Simulation summary

At the HSE06, on the structure from r2SCAN level, As₂O₆Sr (#162) shows an electronic permittivity in HSE06 of 3.16.
According to HSE06, on the structure from r2SCAN+rVV10, CuPt-ordered AlAs₂Ga has an electronic permittivity in HSE06 of 9.36.
Measurements on SnSe (Pnma) find an electronic permittivity of 16 (single crystal, along c, 295 K, far-infrared reflectance). According to HSE06, on the structure from r2SCAN+rVV10, β-tin(II) selenide has an electronic permittivity in HSE06 of 20.32.
At the HSE06, on the structure from PBE0 level, Na₃O₆SbSr₂ (#12) shows an electronic permittivity in HSE06 of 2.97.
At the HSE06, on the structure from r2SCAN level, CsK2Ho(PO4)2 (P-3m1) shows an electronic permittivity in HSE06 of 2.62.
At the HSE06, on the structure from r2SCAN level, Ag2HgSiSe2S2 (C2) shows an electronic permittivity in HSE06 of 6.76.
At the HSE06, on the structure from r2SCAN level, ScGaO3 (P63cm) shows an electronic permittivity in HSE06 of 3.88.
When LiTaO3 (R3c) is measured, the electronic permittivity is 4.53 (single crystal, along c, 300 K, infrared reflectivity fit). According to HSE06, on the structure from r2SCAN, ferroelectric lithium tantalate has an electronic permittivity in HSE06 of 4.33.
In experiments on ZnSiAs2 (I-42d), the electronic permittivity is 10.308 (in the basal plane). At the HSE06, on the structure from r2SCAN+rVV10 level, chalcopyrite ZnSiAs2 (I-42d) shows an electronic permittivity in HSE06 of 10.21.
At the HSE06, on the structure from r2SCAN+U level, columbite-(Fe) (iron(II) niobate) shows an electronic permittivity in HSE06 of 5.65.
At the HSE06, on the structure from r2SCANh level, mercury(II) tellurite (#2) shows an electronic permittivity in HSE06 of 4.35.
According to HSE06, on the structure from r2SCANh, Ti3SnO8 (Cmmm) has an electronic permittivity in HSE06 of 5.38.